crystal; space group; system; theory; calculated band gap Eg [eV]; experiment
BaAuGe; Imm2; -; DFT-r2SCAN; 0.00; -
LuBiS3; R3c; -; DFT-HSE06; 2.59; -
SrBeAsH; P3m1; -; DFT-HSE06; 2.18; -
WSb2O6; Pc; -; DFT-HSE06; 2.72; WSb2O6 (P-1): band gap 2.38 eV (nanostructure, UV-vis absorption edge of a suspension)
K4ZnPF3; P6_3/mmc; -; DFT-HSE06; 2.09; -
KLiWO4; Cc; -; DFT-HSE06; 6.48; -
LaScSe3; Cmcm; -; rev-vdW-DF2; 0.14; -
CsBiO2; C2/c; -; DFT-HSE06; 3.39; -
RbAlMo2O8; P-3m1; -; DFT-HSE06; 5.42; -
La2(CN2)NCl; Cmmm; -; DFT-HSE06; 2.74; -
LuY(BO3)2; R-3; -; DD-r2SCANH with spin-orbit coupling; 8.72; -
Na2TeO3; P21/c; -; an optimally tuned hybrid with spin-orbit coupling; 5.32; -
thortveitite-type Cd2As2O7; C2/m; -; DFT-HSE06; 3.69; -
Rb2AgPdI5; P4/mmm; -; DFT-HSE06; 0.61; -
Mn3NbO6; P1; -; r2SCAN+rVV10; 0.29; -
RuRhSb2; P21/c; no spin; DFT-r2SCAN; 0.00; -
Li2ZnMo2N4; P3m1; -; DFT-r2SCAN; 0.00; -
Ba2Bi2O2S3; C2/m; -; G0W0 with spin-orbit coupling; 2.19; -
ordered CsBr2.5Cl0.5; P2_1/m; -; DFT-HSE06; 3.37; -
CuAsP; P2_1/c; -; DFT-HSE06; 1.23; -
Li2PbGeO4; I-42m; -; DFT-r2SCAN; 3.33; -
GaGe3HTe4; P3m1; -; r2SCAN+D4; 0.12; -
Li2TiTeO6; R3; -; r2SCAN+rVV10; 2.98; Li2TiTeO6 (Pnn2): band gap 3.67 eV
SrAg4Bi2; R-3m; -; DFT-HSE06; 0.00; -